Calculated properties

* Sn5PbTe6 (P-31m): HSE06 computed band gap Eg 0.00 eV
* monoclinic Sr4GeSI2 (#10): HSE06 (remark: doubtful) effective mass of electrons 0.37 m_e
* hexagonal NiCo2Sn2 (#187): HSE06 (remark: not the ground state) computed band gap Eg 0.00 eV
* monoclinic Hf2TiNbN4 (#10): PBEsol computed band gap Eg 0.00 eV
* HgB2C8N8 (P-3m1), -1.5% biaxial strain in the (0001) plane: HSE06+D3 (remark: without LO-TO splitting) highest Γ-point phonon frequency 2425 cm⁻¹
* tetragonal MgAg2SnSe4 (#111), uniaxial [001] strain of +3%: LDA N(E) within ~0.2 eV of EF 0.141 states/eV per atom
* PtS (P42/mmc): HSEsol V/N 18.2 Å^3/atom; vs measured: volume 18.36 Å³/atom (diffraction)
* RbLiZrF6 (P312): LAK V/N 16.8 Å^3/atom
* La2PbTiO6 (R-3): HSE12s computed band gap Eg 3.21 eV
* rhombohedral LaOH (#166): AM05 V/N 15.3 Å^3/atom
* MoCo2NiAl2 (I4mm): HSE12 (remark: doubtful: it relaxed to a cell whose proportions differ from the given one's by over 8%) V/N 12.5 Å^3/atom
* Ag2TeBr6 (R-3): r2SCAN+D3(BJ) (remark: doubtful) reciprocal of the direction-averaged inverse hole effective mass 1.167 m_e